In the lab, Cu2GeS3 (Cc) shows a band gap of 1.65 eV (powder, 295 K, quantum-efficiency edge).
Q: What does HSE06 give for monoclinic Cu$_2$GeS$_3$?
A: The computed bandgap energy is 1.21 eV.

Experimentally, GaN (2H, P63mc) has a band gap of 3.39 eV (direct).
Q: What does HSEsol give for rock-salt GaN [Fm-3m]?
A: The computed bandgap energy is 1.53 eV.

Task: estimate the TPSS result for Ta$_5$W$_3$ [P2/m].
Answer: mean density of states in a window of roughly ±0.2 eV centred on E$_F$ 0.772 states/eV per atom

Q: What does PBE give for CNbSiTi [R3m] (at 2.5 GPa)?
A: The dilatation ΔV/V is -1.415 %.